Computed values

## thortveitite-type Ca2As2O7 [C2/m]
GGA-PBEsol results
volume: 14 Å³/atom

## PbAl$_2$ZrO$_6$ [P4/mmm, #123]
SCAN results
volume: 10 Å³/atom

## Cu$_2$GaAlO$_4$ [P$\bar{3}$m1, #164]
PW91 results
volume: 11 Å³/atom

## 4H-SiC [P63mc], -2.4% biaxial strain in the (0001) plane
r²SCAN results
volume: 10 Å³/atom
lab value: unstrained SiC (R3m): volume 10.35 Å³/atom (diffraction)

## Ga$_2$Al$_2$As$_3$Bi [Pm, #6], -0.5% uniaxial strain along [100]
RPBE results
volume: 27 Å³/atom

## cobalt monosilicide [Fm$\bar{3}$m, #225]
revPBE results
volume: 13 Å³/atom

## PbCdSnTe$_3$ [Cm, #8], +1.5% uniaxial strain along [100]
GGA-PBE results
volume: 34 Å³/atom

## TaN [P-62m], +1.5% biaxial strain in the (10-10) plane
GGA-PBEsol results
volume: 11 Å³/atom
lab value: unstrained TaN (P-62m): volume 11.34 Å³/atom (diffraction)

## Mo2Se3Te [P3m1], +2.4% uniaxial strain along [11-20]
PBE+D3(BJ) results
volume: 21 Å³/atom

## Cu2O [Pn-3m]
rigid-ion Morse (force field) results
volume: 13 Å³/atom
lab value: volume 12.96 Å³/atom (diffraction)

## CSiO$_4$ [C2, #5]
MACE-MPA-0+D3(BJ) (machine-learned potential) results
volume: 11 Å³/atom

## beta-lithium gallate
GGA-PBEsol results
volume: 11 Å³/atom
lab value: volume 10.75 Å³/atom (diffraction)

## PtGe$_4$Se$_3$Te$_2$ [R3m, #160]
GGA-PBEsol results
volume: 22 Å³/atom

## GeHfO$_4$ [P2$_1$/m, #11], +3% uniaxial strain along [100]
SevenNet-l3i5 (machine-learned potential) results
volume: 18 Å³/atom
lab value: unstrained GeHfO4 (I41/a): volume 10.34 Å³/atom (diffraction)

## Ta$_2$NbTiSi$_4$ [Pmm2, #25]
GGA-PBEsol results
volume: 15 Å³/atom

## RbSn$_2$PCl$_6$ [P4/mmm, #123]
MACE-MPA-0 (machine-learned potential) results
volume: 33 Å³/atom

## InBSb$_2$ [R3m, #160]
GGA-PBE results
volume: 27 Å³/atom

## HfZrTiN3 [P3m1]
r²SCAN results
volume: 11 Å³/atom

## PtNi$_4$Al$_5$ [P4/mmm, #123]
GGA-PBEsol results
volume: 12 Å³/atom

## PrTiO$_2$S [P4/mmm, #123]
GGA-PBE results
remark: not the ground state
volume: 15 Å³/atom

## cuprostibite (dicopper antimonide)
vdW-DF2 results
volume: 19 Å³/atom
lab value: volume 16.28 Å³/atom (diffraction)

## TiTa$_2$W$_3$ [P2/m, #10], +1.2% biaxial strain in the (100) plane
GGA-PBE results
volume: 17 Å³/atom

## BaMg$_2$P$_2$ [P$\bar{3}$m1, #164]
GGA-PBE results
volume: 25 Å³/atom

## W$_2$MnGa$_{12}$ [Cm, #8]
GGA-PBE results
volume: 16 Å³/atom